Simulation summary

Co₃Ni₃Pt₂ (Pmmm, #47) by DFT-PBEsol -> E_f -0.05 eV per atom
SnPbGe₃Si (Cc, #9) by DFT-r2SCAN -> E_f 0.15 eV per atom
HfTaCSi (R3m, #160) by SevenNet-l3i5 (machine-learned potential) -> E_f -0.70 eV per atom
Li9NSe3 (Pm-3m) by DFT-r2SCAN -> mean atomic volume 14.1 Å3/atom
CaCu₄P₂ (R3̄m, #166) by DFT-PBEsol -> mean atomic volume 14.4 Å3/atom
C₆H₈O₅ (P2/c, #13) by RS-DDH -> calculated direct gap E_g,dir 5.822 eV
CuCdHgGaTe₄ (I4̄, #82) by DFT-r2SCAN -> mean atomic volume 31.2 Å3/atom
Sr₃Ca₃As₄P₂ (P6̄2m, #189) by PET-OMAD-S+D3(BJ) (machine-learned potential) -> E_f -1.12 eV per atom
Sc₄Co₂Sn₅ (C2/m, #12) by DFT-r2SCAN -> average distance from the Sc site to its first coordination shell 3.275 Å
B₆PBi₃Sb₂ (P3m1, #156), +2.4% uniaxial strain along [1-100], other dimensions held by DFT-r2SCAN -> nearest-neighbor distance averaged over all atoms 2.240 Å, shortest bond length from Sb to its first coordination sphere 2.287 Å, longest Sb–neighbour distance in the first coordination sphere 2.317 Å
Mn2Ga5 (P4/mbm), +1.2% biaxial strain in the (110) plane by DFT-PBEsol -> net spin moment 0.59 μ_B/atom [lab value: unstrained Mn2Ga5 (P4/mbm): saturation moment per atom = 0.3871 μB (magnetisation measurement)]
SnHg₄Se₂Te₃ (R3m, #160) by PET-MAD-S 1.6 (machine-learned potential) (remark: without LO-TO splitting) -> highest Γ-point phonon frequency 148 cm-1
C₆H₁₆ClIN₂Zn (C2/c, #15), at 1 GPa by r2SCAN+D3(BJ) -> longest Zn–neighbour distance in the first coordination sphere 2.211 Å, volume strain ε_V -7.194 %
YScCO (R3̄m, #166) by DFT-PBEsol -> E_f -1.86 eV per atom
In₄N₂PAs (Amm2, #38) by DFT-PBEsol -> mean atomic volume 20.5 Å3/atom
BaSbAs₂ (C2/m, #12), at 4 GPa by DFT-PBEsol -> electronic density of states near the Fermi level (within about 0.2 eV) 0.169 states/eV per atom
Te3As4 (R-3m), -2.4% biaxial strain in the (0001) plane by r2SCAN+D4 (remark: doubtful: the k-mesh, or the interpolation on it, may be too coarse) -> electronic density of states near the Fermi level (within about 0.2 eV) 0.134 states/eV per atom
Mn₂Ag₂AsS₆ (C2/c, #15) by DFT-HSE06 -> calculated VBM–CBM gap 0.00 eV
Ba₄BiI₅ (Immm, #71), +3.38% shear strain between [010] and [001] by DFT-PBEsol -> calculated VBM–CBM gap 1.15 eV
Cs₂ScBr₅ (P4/mmm, #123), on the lattice of Cs2ScCl5 by DFT-HSE06 -> stiffness matrix element C33 73.32 GPa, stiffness matrix element C44 8.00 GPa, Poisson's ratio (Voigt–Reuss–Hill average) 0.298, longitudinal wave velocity of the polycrystalline aggregate 2.787 km s⁻¹, shear sound speed (polycrystalline) 1.495 km s⁻¹, elastic-constant Debye temperature T_D 149.6 K
Zr₃PtPdNiAl₃ (P6̄, #174) by DFT-r2SCAN -> a 7.068 Å, unit-cell parameter c 3.554 Å, theoretical density 7.719 g cm⁻³, nearest-neighbor distance averaged over all atoms 2.637 Å
Zn₃PdGa₂Al₃ (P6̄2m, #189) by DFT-PBEsol -> mean atomic volume 15.7 Å3/atom
Y₄Ru₄Ga (C2/m, #12), on the lattice of Y4Co4Ga by SevenNet-0 (machine-learned potential) -> Hill-averaged shear modulus G_H 22.06 GPa, Young's modulus (Voigt–Reuss–Hill average) 62.98 GPa, Poisson's ratio (Voigt–Reuss–Hill average) 0.427, longitudinal wave velocity of the polycrystalline aggregate 4.676 km s⁻¹, shear sound speed (polycrystalline) 1.665 km s⁻¹, elastic-constant Debye temperature T_D 210.2 K
Zr₃Co₄Si₄ (Immm, #71) by DFT-r2SCAN -> mean atomic volume 13.9 Å3/atom
CaMnO₃ (Cmcm, #63) by LDA+U -> net spin moment 0.60 μ_B/atom
Ca6In2O (Fm-3m) by SevenNet-0 (machine-learned potential) -> bulk modulus K 32 GPa
Mn₂S₃ (R3̄c, #167), at 4.5 GPa by MACE-MPA-0 (machine-learned potential) -> mean atomic volume 14.5 Å3/atom
NbZrW₂C₄ (Imma, #74), Imma order with 62% unlike pairs by r2SCAN+rVV10+SOC (remark: doubtful: it includes the strain energy of another functional's geometry) -> E_f -0.32 eV per atom
Sr₂Ag₂CoO₂Se₂ (I4/mmm, #139) by SevenNet-l3i5 (machine-learned potential) -> stiffness matrix element C44 25.98 GPa, Poisson's ratio (Voigt–Reuss–Hill average) 0.304, longitudinal wave velocity of the polycrystalline aggregate 3.999 km s⁻¹, shear sound speed (polycrystalline) 2.123 km s⁻¹, elastic-constant Debye temperature T_D 266.3 K
Co₇Al₂ (P3̄m1, #164), spins ferromagnetic by DFT-r2SCAN -> calculated VBM–CBM gap 0.00 eV
CaSiF₆ (R3̄, #148) by mTASK -> strong-absorption onset (α = 10 μm⁻¹) 11.96 eV, optical reflectivity at a wavelength of 589 nm 1.218 %, refractive index at a wavelength of 589 nm 1.248, k (589 nm) 0.000, refractive index at a wavelength of 193 nm 1.271, k (193 nm) 0.000
Ru₂Ge (P6₃/mmc, #194) by DFT-PBEsol -> mean atomic volume 13.7 Å3/atom